GGA-PBE run on InP finished: atomic volume = 26.4 A^3/atom [experiment: volume = 25.03 Å³/atom (diffraction)]
GGA-PBEsol run on TaVN2 [P-6m2], -2% equibiaxial strain in (0001) finished: atomic volume = 9.3 A^3/atom
PBE+D3(BJ) run on TaWSe4 [P-6m2], +0.5% equibiaxial strain in (0001) finished: atomic volume = 20.6 A^3/atom
MACE-MPA-0 (machine-learned potential) run on Sc3NO3 [R-3m] finished: atomic volume = 12.6 A^3/atom
SevenNet-l3i5 (machine-learned potential) run on Ni2RuCuAl2 [P-4m2] finished: atomic volume = 15.4 A^3/atom
PET-OMat-S (machine-learned potential) run on CrPt2CoO4 [P-1], +0.8% equibiaxial strain in (010) finished: atomic volume = 11.2 A^3/atom
GFN1-xTB (tight binding) run on Co4GeSi3 [R3] finished: atomic volume = 11.6 A^3/atom
DFT-LDA run on RhNiCuAl3 [Cmcm] finished: atomic volume = 12.6 A^3/atom
DFT-LDA run on LiPbAlBi2 [Pmmm], +2.4% equibiaxial strain in (001) finished: atomic volume = 30.5 A^3/atom
GGA-PBEsol run on HfTiCSi [Pmn2_1], +2.4% equibiaxial strain in (001) finished: atomic volume = 14.1 A^3/atom
GGA-PBEsol run on HfZr7N8 [C2/m], -1.5% biaxial strain in the (001) plane finished: atomic volume = 11.5 A^3/atom
GGA-PBE run on TaNbSe5 [I4mm] finished: atomic volume = 40.1 A^3/atom
MACE-MPA-0 (machine-learned potential) run on Bi2TiFeO6 [Amm2] finished: atomic volume = 16.0 A^3/atom
GGA-PBE run on Ni2AsSb [P-6m2], 4 GPa finished: atomic volume = 15.6 A^3/atom
GGA-PBEsol run on Li2MnFeO4 [P2] finished: atomic volume = 8.7 A^3/atom
GGA-PBEsol run on CsLiTa2O6 [Fm-3m], 2.5 GPa finished: atomic volume = 12.9 A^3/atom
DFT-LDA run on PbZnSe2 [P3m1] finished: atomic volume = 28.0 A^3/atom
DFT-LDA run on Cs2In2Br3F3 [R3m] finished: atomic volume = 25.9 A^3/atom
GGA-PBE run on W finished: atomic volume = 16.0 A^3/atom [experiment: volume = 15.85 Å³/atom (298 K, diffraction)]
GGA-PBE run on LaAgPbSb [P4/nmm], +4.5% biaxial strain in the (110) plane finished: atomic volume = 29.1 A^3/atom
GGA-PBE run on Hf2TiNbN4 [Cmmm] finished: atomic volume = 11.0 A^3/atom
SevenNet-0 (machine-learned potential) run on LaTiAl2O6 [P4/mmm] finished: atomic volume = 10.2 A^3/atom
SevenNet-l3i5 (machine-learned potential) run on TiNbO4 [Cmmm] finished: atomic volume = 11.5 A^3/atom
rVV10 run on TiSnTe4 [P3m1] finished: atomic volume = 31.2 A^3/atom
optB88-vdW run on InBN2 [Cmm2] finished: atomic volume = 14.5 A^3/atom
SevenNet-l3i5+D3(BJ) (machine-learned potential) run on CdZn3O4 [Amm2] finished: atomic volume = 13.2 A^3/atom
GGA-PBE run on InGaNAs [R3m], 2 GPa finished: atomic volume = 19.2 A^3/atom
GGA-PBE run on SnTiO3 [Imma] finished: atomic volume = 12.3 A^3/atom
GFN1-xTB (tight binding) run on AlB4N3As2 [Cm] (remark: doubtful: it relaxed to a cell whose proportions differ from the given one's by over 8%) finished: atomic volume = 12.2 A^3/atom
SevenNet-l3i5 (machine-learned potential) run on Hf2ZrNbO8 [Pmm2], +0.75% uniaxial strain along [100] finished: atomic volume = 11.4 A^3/atom
DFT-LDA run on B2 NiAl [Pm-3m], +0.75% equibiaxial strain in (111) finished: atomic volume = 11.4 A^3/atom [experiment: unstrained NiAl (Pm-3m): volume = 11.96 Å³/atom (diffraction)]
vdW-DF-cx run on Cu2PF [P-4m2] (remark: doubtful: it relaxed to a cell whose proportions differ from the given one's by over 8%) finished: atomic volume = 13.7 A^3/atom